DFT results

| Compound | Space group | Case | Method | Remark | Result | lab value |
|---|---|---|---|---|---|---|
| monoclinic Ta3NbAu | Cm | - | DFT (r2SCAN) | - | mean separation ⟨d⟩ between tantalum and its 14 closest neighbors 3.043 Å; mean separation ⟨d⟩ between niobium and its 14 closest neighbors 3.043 Å | - |
| K2VMnF6 | Fm-3m | - | HLE16 | - | calculated E_gap 1.86 eV | - |
| V3CrW2 | Amm2 | - | RPA@r2SCAN | - | enthalpy of mixing ΔH_mix from the I4/mmm end members V2W and Cr2W -61.67 meV/atom | - |
| orthorhombic BaCu3O4 | Cmmm | (010) plane strained biaxially by +2% | PET-OMat-S (machine-learned potential) | - | mean atomic volume 16.0 Å3/atom | unstrained BaCu3O4 (Cmmm): volume 14.97 Å³/atom (diffraction) |
| trigonal SrBi2S6 | P-31m | - | rMGGAC | - | calculated direct band gap 0.713 eV | - |
| hexagonal LaFI2 | P63/mmc | - | CAM-B3LYP | - | calculated direct band gap 6.666 eV | - |
| Cs2Sn2Br5I | Amm2 | - | WC | doubtful: it includes the strain energy of another functional's geometry | heat of formation -1.30 eV atom⁻¹ | - |
| orthorhombic Zn4S3Se | Pmn21 | - | hybrid DFT (HSE06) | - | calculated E_gap 3.27 eV | - |
| La4S4TeSe | C2/m | - | DFT (PBEsol) | - | Voigt–Reuss–Hill shear modulus 14.02 GPa; E_VRH 38.38 GPa; frequency of the highest optical mode at Γ in the computed cell 288.8 cm-1; Poisson's ratio νH in the Hill approximation 0.369; longitudinal wave velocity of the polycrystalline aggregate 3.909 km s⁻¹; transverse acoustic velocity vT in polycrystalline form 1.782 km s⁻¹ | - |
| L12 Pt3Sn | - | - | hybrid DFT (HSE06) | without LO-TO splitting | maximum zone-center phonon frequency (no LO-TO splitting) 175 cm-1 | - |
| tetragonal Lu3Ni2Au | P4/mmm | - | DFT (r2SCAN) | - | mean atomic volume 19.0 Å3/atom | - |
| tetragonal LaScPt2Zn | I-4m2 | (001) plane strained biaxially by -1.5% | rMS-RPBEl | - | mean atomic volume 20.5 Å3/atom | - |
| tetragonal InHCl | I4/mmm | at 6 GPa | evGW@r2SCAN | - | calculated E_gap 3.63 eV | - |
| tetragonal BaSrCu2S2F2 | P4mm | [110]–[001] shear strain: +1.2% | DFT (r2SCAN) | without LO-TO splitting | maximum zone-center phonon frequency (no LO-TO splitting) 310 cm-1 | - |
| monoclinic Ti6Al3C2N | Cm | - | hybrid DFT (HSE06) | without LO-TO splitting | maximum zone-center phonon frequency (no LO-TO splitting) 707 cm-1 | - |
| tetragonal CoCu5 | P4/mmm | using the CoPt5 cell parameters | hybrid DFT (HSE06) | without LO-TO splitting | maximum zone-center phonon frequency (no LO-TO splitting) 143 cm-1 | - |